rigid-ion Morse (force field) run on ZrO2 [#12] finished: average volume per atom = 15.1 A^3/atom [measured: ZrO2 (P21/c): volume 11.70 Å³/atom (diffraction)]
PBE+D4 run on ordered Cd0.75Hg0.25Se [#6] finished: average volume per atom = 29.2 A^3/atom